DFT results

compound  space group  system  experimental value  method  remark  result
ScN  P6<sub>3</sub>mc  on the lattice of GaN  ScN (Fm-3m): highest zone-centre phonon = 340.7 cm⁻¹ (film, spectroscopic ellipsometry)  PBE  doubtful; without LO-TO splitting  ω<sub>max</sub>(Γ) 702 cm⁻¹
cotunnite-type SrH<sub>2</sub>  Pnma  -  -  PBEsol  -  softest optical mode frequency at q = 0 (negative if unstable) 80.60 cm⁻¹; average ε<sub>∞</sub> 4.321
AgHg<sub>2</sub>GaS<sub>4</sub>  Pmn2<sub>1</sub>  -  -  SevenNet-l3i5 (machine-learned potential)  -  isotropic shear modulus μ (Hill approximation) 15.93 GPa; Hill Young's modulus E<sub>H</sub> 43.43 GPa; Hill-averaged Poisson ratio 0.363; longitudinal wave velocity of the polycrystalline aggregate 3.531 km s⁻¹; polycrystalline shear wave velocity 1.635 km s⁻¹; Debye temperature from elastic wave velocities 188.4 K
FeAlO3  R32  -  -  HSE03  -  calculated direct gap E<sub>g</sub>,dir 3.640 eV; maximum site-projected spin moment 3.925 μ_B
hexagonal close-packed Ag  -  -  Ag (Fm-3m): shear modulus = 30.3 GPa (293 K, isotropic aggregate), Young's modulus = 82.7 GPa (isotropic)  CHGNet 0.3.0 (machine-learned potential)  -  isotropic shear modulus μ (Hill approximation) 15.62 GPa; Hill Young's modulus E<sub>H</sub> 43.79 GPa; elastic constant C<sub>11</sub> 98.26 GPa; elastic constant C<sub>12</sub> 67.13 GPa; elastic constant C<sub>13</sub> 59.05 GPa; elastic constant C<sub>33</sub> 100.5 GPa
C54 RuAl<sub>2</sub>  -  +2% uniaxial strain along [100], other dimensions held  -  r²SCAN  -  strain-induced change in total energy 5.911 meV/atom; uniaxial stress σ (positive in tension) 6.944 GPa
B27 TiSi  -  +1% uniaxial strain along [001]  -  PET-OMat-S (machine-learned potential)  -  softest optical mode frequency at q = 0 (negative if unstable) 162.0 cm⁻¹
hcp La  P63/mmc  +2.4% uniaxial strain along [11-20], other dimensions held  -  PET-MAD-S 1.6 (machine-learned potential)  doubtful: it relaxed to a cell whose proportions differ from the given one's by over 8%  strain-induced change in total energy 4.317 meV/atom; uniaxial stress σ (positive in tension) 1.494 GPa
AgInAu<sub>2</sub>Sn  P3m1  +2.4% biaxial strain in the (10-10) plane  -  PET-OMat-S (machine-learned potential)  -  volume 22.9 Å^3/atom
BaSrCdO<sub>3</sub>  Imm2  -  -  PBEsol  -  harmonic mean of the directional hole effective masses 1.338 m₀
BaSrMn2O6  P-6m2  -  -  PBE  not the ground state  volume 13.5 Å^3/atom
ordered WSe<sub>1.5</sub>S<sub>0.5</sub>  Cm  -  -  HSE06@PBE  -  calculated direct gap E<sub>g</sub>,dir 1.834 eV
InH2F  P4/mmm  -1.5% biaxial strain in the (001) plane  -  PBEsol  -  calculated band gap 0.00 eV
ScMn<sub>2</sub>AlC  P4/mmm  spins alternating (110) planes  -  LDA  -  volume 12.2 Å^3/atom
ordered Ga<sub>0.375</sub>Al<sub>0.625</sub>N  P3m1  P3m1 order with 12% unlike pairs  -  LDA  doubtful: it includes the strain energy of another functional's geometry  E<sub>form</sub> -1.32 eV/atom
α-Ga<sub>2</sub>O<sub>3</sub>  R-3c  -  band gap = 5.1 eV (α, corundum)  PBE0@PBE  -  calculated band gap 4.71 eV
B20 MnSi  P2<sub>1</sub>3  -1.6% uniaxial strain along [111]  unstrained MnSi (P213): band gap = 0 eV (a metal, no gap)  r²SCAN  -  calculated band gap 0.00 eV
MnFe<sub>2</sub>  C2/m  +2.4% uniaxial strain along [001], other dimensions held  -  MACE-MPA-0 (machine-learned potential)  -  strain-induced change in total energy 4.934 meV/atom; uniaxial stress σ (positive in tension) 5.764 GPa
HfTiZr2O8  I-42m  +1.5% uniaxial strain along [001], other dimensions held  -  PBE  -  calculated direct gap E<sub>g</sub>,dir 3.531 eV
NiIBr  -  two-dimensional crystal, +4% biaxial strain in its plane  -  HSEsol  doubtful  conduction band minimum below the vacuum level 3.95 eV
Pb<sub>2</sub>ScTaO<sub>6</sub>  Amm2  -  -  RPBE  -  E<sub>form</sub> -2.29 eV/atom
M'-YTaO<sub>4</sub>  -  +0.8% uniaxial strain along [100]  unstrained YTaO4 (P2/c): volume = 12.22 Å³/atom (diffraction)  PBE  -  volume 12.6 Å^3/atom
Sc<sub>2</sub>InAl<sub>3</sub>N<sub>6</sub>  Amm2  +1% biaxial strain in the (001) plane  -  PBE  -  a 4.436 Å; length of lattice vector b 4.440 Å; c-axis length 12.81 Å; crystal density 4.866 g/cm3; mean distance to the closest neighbouring atom 2.051 Å; smallest first-neighbour distance of aluminum 1.979 Å
Ga<sub>2</sub>AlP<sub>2</sub>As  P3m1  -  -  PBEsol  -  volume 21.0 Å^3/atom